First-principles data

compound, space group, system, method, calculated Eg [eV], lab value
Au2Ga2SSe3, C2, -, DFT-HSE06, 1.4, -
RuK2O2F, "P-3m1, no. 164", -, DFT-PBEsol, 0.0, -
Ti4C3, "Cmmm, no. 65", -, DFT-PBEsol, 0.0, -
gamma-CsPbI3, Pnma, "+1% biaxial strain in the (001) plane, other dimensions held", DD-RSH-CAM, 3.8, -
TlMoOCl4, "C2, no. 5", (100) in-plane biaxial strain of -0.75%, DFT-HSE06, 1.7, -
Cs3AuBr2, Immm, -, DFT-HSE06, 3.8, -
hexagonal diamond Si, -, +1% uniaxial deformation along [0001], DFT-r2SCAN, 0.7, "unstrained Si (4-layer polytype, P63/mmc): band gap 1.2 eV (optical transmission)"
AlZrZn2, Amm2, -, HSEsol, 0.0, -
NaHSe, "P21/m, no. 11", -, TASK, 4.6, -
Ga6AuCa, "P4/mmm, no. 123", -, BLYP, 0.0, -
AlBAs2, "P-4m2, no. 115", -, DFT-HSE06, 1.3, -
KCsS, "R-3m, no. 166", -, DFT-HSE06, 3.0, -